Calculated properties

When ordered Hf0.5Zr0.5O2 (#59) (under biaxial strain of -2% in the (001) plane) is calculated with HSE06@PBE, the calculated E_gap is 6.4 eV. We ran DFT-PBEsol on BaZnCO3F2 (#176) and found that its calculated E_gap is 5.0 eV. When MnFePt2 (#119) is calculated with WC, the calculated E_gap is 0.0 eV. We ran GW (G₀W₀@PBE) on ordered Ge0.5Si0.5O2 (#65) (under uniaxial strain of +1.2% in the [100] direction) and found that its calculated E_gap is 5.0 eV. We ran DFT-r2SCAN on a sheet of BiSbSe3 (+2.4% biaxial strain in its plane) and found that its calculated E_gap is 0.7 eV. We ran DFT-PBE on PdNiGeSi (#31) (under biaxial strain of +3% in the (001) plane) and found that its calculated E_gap is 0.0 eV. When W2AlN (#194) (under biaxial strain of -1% in the (11-20) plane) is calculated with DFT-PBE, the calculated E_gap is 0.0 eV. When BaHgPbSe3 (#174) (at 4 GPa) is calculated with HSE06+D3(BJ), the calculated E_gap is 0.0 eV. We ran PW91 on Sr2ZrRuO6 (I4/m) and found that its calculated E_gap is 0.0 eV. We ran DFT-PBE on InAlO3 (#146) and found that its calculated E_gap is 2.7 eV. We ran DFT-HSE06 on AlBP2 (#115) and found that its calculated E_gap is 1.3 eV. We ran optB86b-vdW on Y2MnCoO6 (#187) (under biaxial strain of +2% in the (11-20) plane) (remark: not the ground state) and found that its calculated E_gap is 0.0 eV. When Li5PS4Cl2 (Amm2) is calculated with DFT-r2SCAN, the calculated E_gap is 3.2 eV. We ran DFT-PBE on Y3Si6N11 (#100) (under uniaxial strain of +1% in the [001] direction) and found that its calculated E_gap is 3.0 eV. We ran PW91 on monoclinic zirconium oxide (#14) (at 7.5 GPa) and found that its calculated E_gap is 3.8 eV. In the lab, ZrO2 (P21/c) at ambient pressure shows a band gap of 5.5 eV. We ran DFT-PBEsol on ordered Ga0.5Al0.5As (#156) (same cell size and shape as GaAlP2) and found that its calculated E_gap is 1.1 eV.